First-principles data

Compound & Symmetry & System & Theory & Computed band gap [eV] & measured \\
\hline
ZnCaC$_2$O$_6$ & No. 148 & - & HSE06@PBE & 6.21 & - \\
A7 Sb & - & - & r²SCAN+D3(BJ) & 0.00 & Sb (amorphous): band gap = 0.1 eV \\
half-Heusler NiYSb & - & under biaxial strain of +2.4% in the (001) plane & GW (G0W0@PBEsol) & 0.66 & - \\
GaBNP & No. 156 & under biaxial strain of +1.2% in the (0001) plane & GW (G0W0@PBE) & 1.46 & - \\
wurtzite BP & - & at 4 GPa & mBJ & 1.82 & BP (F-43m) at ambient pressure: band gap = 2.0 eV (300 K) \\
SnIn2 & Fm-3m & - & WC & 0.00 & - \\
Cu3AsS4 & I-42m & on the lattice of Cu3SbS4 & optB88-vdW & 0.00 & unstrained Cu3AsS4 (I-42m): band gap = 1.2 eV \\
Ga$_2$PBi & No. 122 & - & HSE06 hybrid DFT & 0.54 & - \\
AgCd & No. 221 & - & DFT-LDA & 0.00 & band gap = 0 eV (metallic, no gap) \\
NaGe$_2$ & No. 164 & fixed SrGe$_2$ cell & DFT-LDA & 0.00 & - \\
CuYO$_2$ & No. 166 & fixed ScCuO$_2$ cell & r2SCAN meta-GGA & 2.73 & unstrained CuYO2 (phase not stated): optical gap = 3.5 eV \\
NaCl-type BaSe & - & at 2 GPa & GW (G0W0@PBE) & 2.99 & BaSe (Fm-3m) at ambient pressure: band gap = 3.6 eV \\
zincblende CdS & No. 216 & uniaxial [111] strain of +1.2% & GW (G0W0@PBE) & 1.89 & unstrained CdS (sphalerite, F-43m): band gap = 2.42 eV (298 K) \\
Ga2PN & P3m1 & - & DFT (PBE) & 0.00 & - \\
lime (CaO) & - & - & HSE03 & 5.04 & band gap = 7.0 eV \\
AlB2-type MgB2 & P6/mmm & -1.5% uniaxial strain along [11-20], other dimensions held & DFT (PBE) & 0.00 & unstrained MgB2 (P6/mmm): band gap = 0 eV (a metal, no gap) \\
cubic TaKO$_3$ & - & under biaxial strain of +2.4% in the (001) plane & WC+SOC & 1.84 & unstrained TaKO3 (perovskite, Pm-3m): band gap = 3.5 eV (approximate) \\
Al$_2$InP$_2$As & No. 119 & - & GW (G0W0@PBE) & 2.13 & - \\
O3-ScNaO$_2$ & - & under biaxial strain of +2% in the (0001) plane & GW (G0W0@PBE) & 6.47 & - \\
BAlP$_2$ & No. 115 & - & optB88-vdW & 1.01 & - \\
2H-SnS$_2$ & No. 164 & under biaxial strain of +0.5% in the (0001) plane & PBE0@PBE & 2.68 & unstrained SnS2 (berndtite, P-3m1): band gap = 2.1 eV \\
AlBNAs & No. 160 & under biaxial strain of +1.6% in the (10$\bar{1}$0) plane & PBE0 & 1.56 & - \\
fluorite CdF$_2$ & No. 225 & at 2.5 GPa & HSE06@PBE & 5.18 & CdF2 (Fm-3m) at ambient pressure: band gap = 8.0 eV (approximate) \\
Nb$_2$WTa & No. 225 & - & DFT (PBEsol) & 0.00 & - \\